## Co₃NiSi₈ in Pm-3m
DFT (PBEsol) results
formation energy: -0.58 eV/atom

## EuPtIn in Pnma
PBE+U results
magnetic moment: 2.37 μB/atom

## rutile titanium(IV) oxide, under uniaxial strain of +1% in the [001] direction
AM05 results
calculated band gap: 1.83 eV
experiment: unstrained TiO2 (rutile, P42/mnm): band gap 3.0 eV

## Mg₂LaTe₃F in P-6m2, (0001) in-plane biaxial strain of +1.6%
PBE0@PBE results
calculated smallest direct gap: 3.244 eV

## HfSSe, sheet, +0.8% uniaxial strain along a shortest lattice vector
MACE-MPA-0 (machine-learned potential) results
lowest optical phonon at the zone centre (negative if imaginary): 113.4 cm⁻¹

## Ba4HfZrTi2O12 in I4/mmm, -0.5% biaxial strain in the (001) plane
DFT (PBEsol) results
strain normal to the (001) plane: 0.304 %

## InGaAl₂Sb₄ in P1, P1-ordered, unlike-pair fraction 50%
DFT (r2SCAN) results
formation energy: -0.23 eV/atom

## CuNiSe₂ in P3m1
PET-OMat-S (machine-learned potential) results
bulk modulus: 73 GPa

## BiInSe3, sheet
DFT (PBE) results
electron affinity: 5.10 eV

## ThPt in Cmcm
DFT (PBEsol) results
transverse speed of sound in a polycrystal: 1.388 km/s
elastic Debye temperature: 162.4 K

## L12 FePd₃ in Pm-3m
DFT (PBE) results
density of states within about 0.2 eV of the Fermi level: 0.901 states/eV per atom
mean Fermi velocity: 2.754 10⁵ m/s
spin polarisation near the Fermi level: -52.37 %
largest spin moment on one atom: 3.297 μB
Drude plasma energy (mean over directions): 5.409 eV
resistivity times mean free path, ρλ (mean over directions): 12.25 10⁻¹⁶ Ω m²
experiment: ordered moment 2.73 μB (AuCu3 type, for Fe, literature value, atomic order possibly incomplete)

## InAlO₃ in P6₃/mmc
GW (G0W0@PBE) results
calculated band gap: 4.08 eV

## CoNi₃ in Cmmm, (001) in-plane biaxial strain of -1%
DFT (r2SCAN) results
magnetic moment: 1.00 μB/atom
experiment: unstrained CoNi3 (alloy, Fm-3m): saturation moment per atom 0.9625 μB (magnetic induction)

## ZnWO₃ in R-3c
DFT (PBEsol) results
formation energy: -1.60 eV/atom

## W₂Mn₃Si in P6₃/mmc, under uniaxial strain of -1.2% in the [0001] direction
DFT (PBEsol) results
density of states within about 0.4 eV of the Fermi level: 1.075 states/eV per atom
spin polarisation near the Fermi level: 28.54 %
largest spin moment on one atom: 1.202 μB
energy relative to the unstrained cell: 2.372 meV/atom
uniaxial stress, positive in tension: -5.281 GPa

## Sn₂Si₃ in Cm, (001) in-plane biaxial strain of -2%
DFT (r2SCAN) results
lattice constant a: 13.45 Å
lattice constant b: 4.059 Å
lattice constant c: 10.26 Å
density: 4.318 g/cm³
mean distance to the nearest neighbour: 2.459 Å
shortest distance from Si to its first shell of neighbours: 2.344 Å